We ran r²SCAN on YC2 (yttrium carbide) (No. 12) and found that its volume is 13 Å3/atom. As measured, YC2 (I4/mmm) has a volume of 13.95 Å³/atom (diffraction).
When O4Rb4Si (No. 2) (ε_[100] = -3%, uniaxial) is calculated with r²SCAN, the volume is 20 Å3/atom.